Within r2SCAN, a (101)-oriented surface of C3Cr2V2 [C2/m] is found to have a specific surface energy of 1.95 J/m^2.

Within r2SCAN, BaCu4S4 [I4/m] is found to have a bulk modulus K of 77 GPa.

When KNa3O5W (C2/m) is measured, the volume is 15.13 Å³/atom (diffraction). Within r2SCAN, KNa3O5W [C2/m] is found to have a cell volume per atom of 14.6 Å^3/atom.

Within r2SCAN, a (107)-oriented surface of Ba2Cu6P5 [I4/mmm] is found to have a specific surface energy of 0.64 J/m^2.

Br2Ca3Si [Immm] was studied in r2SCAN, where its bulk modulus K equals 30 GPa.

Within r2SCAN, a (11-3)-oriented surface of ordered ZnTe0.5S0.5 [Cm] is found to have a specific surface energy of 0.36 J/m^2.

B9MgN [R-3m] was studied in r2SCAN, where its magnetic moment per atom equals 0.00 μ_B/atom.

Within r²SCAN+rVV10, Sb2Se [P-3m1] is found to have a formation energy per atom of -0.14 eV per atom.

Experiment gives AgGaTe2 (I-42d) a density of 6.05 g/cm³ (chalcopyrite, X-ray) and a cohesive energy of 2.81 eV per atom (mass spectrometry). chalcopyrite AgGaTe2 was studied in r²SCAN+rVV10, where its density ρ equals 5.96 g/cc and its cohesive energy per atom equals 3.10 eV per atom.

Within r2SCAN, C2PbTh3 [P63/mmc] is found to have a formation energy per atom of -0.50 eV per atom.

Within HSE06, CaS2Se2Y2 [P2/m] is found to have a theoretical energy band gap of 2.38 eV.

Within r2SCAN, ordered Ba0.5Ca0.5Te2 [I422] is found to have a cell volume per atom of 35.9 Å^3/atom.

Within r2SCAN, Mn5Ga3 [Cmmm] is found to have a bulk modulus K of 78 GPa.

Within r2SCAN, the (106) surface of Au2RhIn [P4/mmm] is found to have a specific surface energy of 1.03 J/m^2.

Within r2SCAN, NaAg3O2 [Ibam] is found to have a formation energy per atom of -0.57 eV per atom.

SrCa3Ru4O12 [Pm] was studied in r2SCAN, where its cell volume per atom equals 11.6 Å^3/atom.